Simulation summary

crystal	space group	system	method	remark	result	measured
Ge$_7$Si	Pmm2	ε$_{biax}$ = -3% in the (100) plane	Tersoff (force field)	-	lowest zone-center optical phonon frequency (negative if imaginary) 107.8 cm⁻¹	-
HfSnS$_4$	Imma	-	r2SCAN	-	average volume per atom 23.6 A^3/atom	-
TaNb2PO10	P4mm	-	PBEsol	-	calculated energy gap 0.46 eV	-
In$_2$AlN$_3$	P$\bar{3}$m1	under an applied pressure of 8 GPa	PBE	doubtful	mean electronic dielectric constant ε$_∞$ 8.105; zero-frequency electronic refractive index (directional average) 2.847	-
K$_3$CoF$_6$	Fm$\bar{3}$m	ε$_{biax}$ = +4.5% in the (001) plane	PBEsol	-	average volume per atom 17.8 A^3/atom	-
ScInAl$_2$As$_4$	I4/mmm	-	PBEsol	-	heat of formation -0.36 eV atom⁻¹	-
Sb$_3$B$_5$N$_8$	P3m1	in the Al$_3$B$_5$N$_8$ lattice	revTPSS	-	density of states N(E) averaged over approximately E$_F$ ± 0.4 eV 0.136 states/eV per atom	-
δ-HfN	-	-	PBE	without LO-TO splitting	highest optical phonon frequency at Γ 490 cm⁻¹	-
rock-salt SnTe	-	-	r2SCAN	-	average volume per atom 32.3 A^3/atom	volume = 31.55 Å³/atom (diffraction)
HfSeTe	-	2D sheet, +1.2% equibiaxial in-plane strain	r2SCAN	-	VBM depth below vacuum 5.02 eV	-
RuNi$_2$Cu	R3m	-	r2SCAN+rVV10	-	net magnetic moment μ 0.31 μB/atom	-
MoSSe	P$\bar{6}$m2	-	LDA	doubtful	conduction-band effective mass 0.62 mₑ	-
MgS	P63mc	-	r2SCAN	-	calculated energy gap 4.18 eV	-
BiSb$_3$Se$_3$Te$_3$	R3m	under an applied pressure of 6 GPa	r2SCAN+D3(BJ)	-	average volume per atom 26.9 A^3/atom	-
Sr$_2$CoWS$_6$	Fm$\bar{3}$m	-	vdW-DF2	-	net magnetic moment μ 0.16 μB/atom	-
HfZrS$_2$Se$_2$	P3m1	ε$_{biax}$ = +1.2% in the (0001) plane	GLLB-SC	-	conduction-band effective mass 0.65 mₑ	-